formula	symmetry	case	method	remark	result	observed
FeSbO4 (iron(III) antimonate)	I41md, no. 109	AFM, alternating (001) planes	r2SCAN	-	magnetization M 0.0 Bohr magnetons per atom	-
CoIn2	Fm-3m	-	r2SCAN	doubtful: a missing or small moment may come from starting with too little spin, or none	mean atomic volume 19 Å^3/atom	CoIn2 (Fddd): volume 18.46 Å³/atom (diffraction)
TaRuCoNi	Pmmm	-	r2SCAN+SOC	-	magnetization M 0.4 Bohr magnetons per atom	-
TiNb2In	P42/mmc, no. 131	-	PBEsol	-	electronic density of states near the Fermi level (within about 0.2 eV) 1.410 states/eV per atom	-
PdNiAu6	I4/mmm	+2% biaxial strain in the (001) plane	r2SCAN	-	cell parameter a 4.182 Å; cell length c 15.05 Å; density ρ 17.00 g cm⁻³; mean distance to the closest neighbouring atom 2.770 Å; shortest Au–neighbor distance in the first coordination shell 2.728 Å; longest Au bond length in the first coordination shell 2.957 Å	-
Fe3Co4Ni3	P3m1, no. 156	-	MACE-MPA-0 (machine-learned potential)	-	enthalpy of formation 0.1 eV atom⁻¹	-
SiN2	Pa-3, no. 205	(001)-plane biaxial strain: -1.2%	LDA	doubtful	average electron effective mass 0.56 mₑ	-
MnFe8Pt3	P2/m	-	r2SCAN	not the ground state; doubtful: it relaxed to a cell whose proportions differ from the given one's by over 8%	isotropic aggregate VP 4.632 km/s; isotropic aggregate VS 2.103 km/s; ΘD (elastic) 298.1 K	-
AgCu2AsSe4	P-42m, no. 111	-	HSE12s	-	electronic density of states near the Fermi level (within about 0.2 eV) 0.452 states/eV per atom	-
NiTi2Te4	C2/m, no. 12	-	PET-OMat-S (machine-learned potential)	-	mean atomic volume 23 Å^3/atom	-
Co2Pd2Fe	I4mm	-	PBEsol	-	magnetization M 1.4 Bohr magnetons per atom	-
AgBiTe2 (silver bismuth telluride)	P4/mmm, no. 123	-	MS0	-	enthalpy of formation 0.0 eV atom⁻¹	-
WRh4	I4/m, no. 87	-	EV93	-	electronic density of states near the Fermi level (within about 0.2 eV) 1.220 states/eV per atom	-
Nb3W2Mo3	Immm	-	mBEEF	-	electronic density of states near the Fermi level (within about 0.2 eV) 0.449 states/eV per atom	-
Pt2CoPdNi4Si4	Amm2, no. 38	-	HSE06	-	mean atomic volume 12 Å^3/atom	-
Sc3TiSn2N2	P3m1	-	r2SCAN+D3(BJ)-ATM	-	electronic density of states near the Fermi level (within about 0.2 eV) 0.379 states/eV per atom	-